DFT results

LDA run on MnGe (manganese monogermanide) [P6/mmm, #191] finished: density of states within about 0.2 eV of the Fermi level = 0.850 states/eV per atom, spin polarisation near the Fermi level = 39.82 %, largest spin moment on one atom = 1.582 μB [expt.: MnGe (B20, P213): ordered moment 1.81 μB (for Mn, neutron powder diffraction)]